Simulation summary

formula, symmetry, measured, theory, atomic volume [Å³ per atom]
CuGaSi2O6, C2/c, -, HSE06 hybrid DFT, 14.1
HfTi2Al2N2, P-3m1, -, r2SCAN meta-GGA, 13.3
TiW4C5, P63/mmc, -, r2SCAN meta-GGA, 10.3
VSb2, I4/mcm, "volume 20.18 Å³/atom (293 K, diffraction)", GGA-PBEsol, 19.5
Lu2Cu2O2(OH)SeS, R-3m, -, r²SCAN+D4, 14.1
Li2SnO3, P3112, -, r2SCAN meta-GGA, 9.6
Al3SbBr6, P63, -, r²SCAN+rVV10, 33.1
TiSn2O4, P42/mbc, -, HSE06 hybrid DFT, 15.4